DFT results

Task: estimate the rev-vdW-DF2 result for C6H3I3 (No. 19) (at a pressure of 6 GPa).
Answer: average volume per atom 14.5 Å³/atom
Experimentally, C6H3I3 (P212121) at ambient pressure has a volume of 18.62 Å³/atom (161 K, diffraction).

Task: estimate the r2SCAN result for ordered CdSe0.75Te0.25 (No. 160).
Answer: average volume per atom 30.5 Å³/atom

Task: estimate the r2SCAN+D3(BJ) result for In3B3N4P2 (No. 38) (at a pressure of 15 GPa).
Answer: average volume per atom 12.3 Å³/atom

Task: estimate the rVV10 result for C12H14MnN4O14 (P-1) (at 1.5 GPa) (remark: doubtful).
Answer: average volume per atom 8.8 Å³/atom
Experimentally, C12H14MnN4O14 (P-1) at ambient pressure has a volume of 9.99 Å³/atom (297 K, diffraction).

Task: estimate the HISS result for La4BiS7 (P-4m2).
Answer: average volume per atom 24.0 Å³/atom

Q: What does MACE-MPA-0 (machine-learned potential) give for MnFe14Al (No. 65) (+1% strain applied along the [001] axis)?
A: The average volume per atom is 11.8 Å³/atom.

Task: estimate the PBEsol result for Ru2CoAgAl6 (No. 38).
Answer: average volume per atom 13.7 Å³/atom

Task: estimate the SOGGA result for Ca3SiO (No. 62) (at a pressure of 4.5 GPa).
Answer: average volume per atom 19.0 Å³/atom
In the lab, Ca3SiO (Pnma) at ambient pressure shows a volume of 20.98 Å³/atom (diffraction).

Q: What does MACE-MPA-0 (machine-learned potential) give for Zr2Te (Cmcm) (-3% biaxial strain in the (010) plane)?
A: The average volume per atom is 21.3 Å³/atom.

Task: estimate the EAM (force field) result for FePd3Au (Cmcm).
Answer: average volume per atom 14.5 Å³/atom

Q: What does r2SCAN give for Ca2N2Br (No. 15)?
A: The average volume per atom is 18.1 Å³/atom.

Q: What does PBEsol give for PbSn2S3 (No. 164)?
A: The average volume per atom is 24.4 Å³/atom.

Q: What does PBEsol give for YPdAl5 (No. 123)?
A: The average volume per atom is 18.0 Å³/atom.

Task: estimate the SevenNet-l3i5 (machine-learned potential) result for CrMoCN (No. 156) (+2% (0001) biaxial strain).
Answer: average volume per atom 9.9 Å³/atom

Q: What does r2SCAN+D3(BJ) give for InGa7Te2Se6 (No. 156) (+2.4% (0001) biaxial strain)?
A: The average volume per atom is 27.4 Å³/atom.

Task: estimate the HSE12 result for IrPt6Ag3 (No. 156).
Answer: average volume per atom 15.6 Å³/atom